First-principles data

Cu2MnTiS2Se2 (Fmm2)
functional: DFT (PBEsol)
remark: not the ground state
transverse speed of sound in a polycrystal: 1.791 km/s
elastic Debye temperature: 222.7 K

La2CoSn (R3m)
functional: HSE06 hybrid DFT
density of states within about 0.2 eV of the Fermi level: 0.849 states/eV per atom
mean Fermi velocity: 2.269 10⁵ m/s

NiS6F2 (C2/m)
functional: rVV10
hole mass (harmonic mean over directions): 1.464 m_e
shear modulus (Hill average): 11.07 GPa
Young's modulus (Hill average): 28.93 GPa
Poisson's ratio (Hill average): 0.307

Sr2Ir2AlSi (P4mm), -3% biaxial strain in the (001) plane
functional: DFT-LDA
density of states within about 0.2 eV of the Fermi level: 0.609 states/eV per atom
energy relative to the unstrained cell: 25.08 meV/atom
mean in-plane stress, positive in tension: -5.804 GPa

TiWIrAl3 (Amm2)
functional: r2SCAN meta-GGA
calculated band gap: 0.00 eV

Mg2NbRh4In (P4/mmm)
functional: DFT (PBEsol)
remark: without LO-TO splitting
top optical phonon: 338 cm⁻¹

Ca2CrMoO8 (I-4m2)
functional: r2SCAN meta-GGA
shear modulus (Hill average): 30.47 GPa
Young's modulus (Hill average): 81.20 GPa
highest zone-centre vibration of the computed cell: 945.5 cm⁻¹
energy of mixing from CaCrO4 and CaMoO4 in the I41/amd structure: -0.407 meV/atom
Poisson's ratio (Hill average): 0.333
longitudinal speed of sound in a polycrystal: 5.955 km/s

HfTiZnGa (I-4m2)
functional: DFT (PBEsol)
elastic Debye temperature: 321.2 K

Ta3NbS8 (R-3m)
functional: HSE06+D3(BJ)
density of states within about 0.4 eV of the Fermi level: 0.355 states/eV per atom

TiWRu4Al2 (P4/mmm)
functional: GAM
energy of formation: -0.63 eV per atom

Ga2BiAsO8 (Cmmm)
functional: DFT (PBEsol)
shear modulus (Hill average): 88.95 GPa
Young's modulus (Hill average): 229.5 GPa
Poisson's ratio (Hill average): 0.290
longitudinal speed of sound in a polycrystal: 6.492 km/s
transverse speed of sound in a polycrystal: 3.529 km/s
elastic Debye temperature: 532.2 K

SrPdAg4 (P-6m2)
functional: DFT (PBEsol)
volume: 20.1 Å³ per atom

La2Rh2Sb (Immm)
functional: DFT (PBEsol)
remark: without LO-TO splitting
top optical phonon: 173 cm⁻¹

La3Au3SbAs2H3 (R3)
functional: WC
remark: doubtful: it includes the strain energy of another functional's geometry
energy of mixing from LaAuAsH and LaAuSbH in the P3m1 structure: 3.843 meV/atom

LaHfNi (P4/nmm)
functional: r2SCAN meta-GGA
density of states within about 0.2 eV of the Fermi level: 0.786 states/eV per atom
Drude plasma energy (mean over directions): 4.495 eV
Drude plasma energy (in the basal plane): 4.116 eV
Drude plasma energy (along c): 5.169 eV
resistivity times mean free path, ρλ (mean over directions): 12.39 10⁻¹⁶ Ω m²
resistivity times mean free path, ρλ (in the basal plane): 14.62 10⁻¹⁶ Ω m²

Pd5Sn7 (I4mm), under uniaxial strain of -4.5% in the [100] direction
functional: optB88-vdW
density of states within about 0.4 eV of the Fermi level: 0.379 states/eV per atom

K4H2SeSI2 (Pm)
functional: DFT-LDA
energy of formation: -1.19 eV per atom

Ti5Sn (Cmmm)
functional: PBEsol+DMFT
largest lasting moment of a d shell in the paramagnet: 0.481 μB
largest instantaneous moment of a d shell: 1.717 μB
mass enhancement of the quasiparticles: 1.302

PbHgZn2S4 (R3m)
functional: r2SCAN meta-GGA
volume: 24.3 Å³ per atom

Pt2Te2SeS (Pm)
functional: DFT-LDA
remark: doubtful: it relaxed to a cell whose proportions differ from the given one's by over 8%
volume: 20.8 Å³ per atom

Hf3MoGa2 (P2/m)
functional: r2SCAN+SOC
volume: 18.1 Å³ per atom

BeAg2SnTe4 (I-42m), +0.75% [100]/[001] shear strain
functional: HSE06 hybrid DFT
energy relative to the unstrained cell: 0.124 meV/atom
shear stress: 0.175 GPa

C15 NbCo2, ε_biax = +1% in the (001) plane
functional: DFT (PBEsol)
volume: 12.4 Å³ per atom
lab value: unstrained NbCo2 (Fd-3m): volume 12.95 Å³/atom (diffraction)

HfTeSe4 (C2/m)
functional: RS-DDH
calculated band gap: 0.84 eV

TiPt2Ge3 (Pm)
functional: HSE06 hybrid DFT
density of states within about 0.2 eV of the Fermi level: 0.402 states/eV per atom

V5Mo2 (I4/mmm)
functional: DFT-LDA
density of states within about 0.2 eV of the Fermi level: 1.216 states/eV per atom

TiSi5C6 (P3m1)
functional: r2SCAN meta-GGA
volume: 10.8 Å³ per atom

PdSn2 (Fm-3m)
functional: vdW-DF-cx
calculated band gap: 0.00 eV
lab value: PdSn2 (I41/acd): band gap 0 eV (a metal, no gap)

AgCu2PS4 (Pmn21), ε_biax = +0.8% in the (001) plane
functional: vdW-DF-cx
calculated band gap: 1.12 eV

Cs2KAc3Te6 (C2/m)
functional: r2SCAN+D3(BJ)
static permittivity: 11.0

SrIrNiB2 (I-4m2)
functional: DFT (PBEsol)
remark: without LO-TO splitting
top optical phonon: 600 cm⁻¹

In4LaY (F-43m)
functional: PET-OMAD-S (machine-learned potential)
longitudinal speed of sound in a polycrystal: 3.691 km/s
transverse speed of sound in a polycrystal: 2.044 km/s
elastic Debye temperature: 230.9 K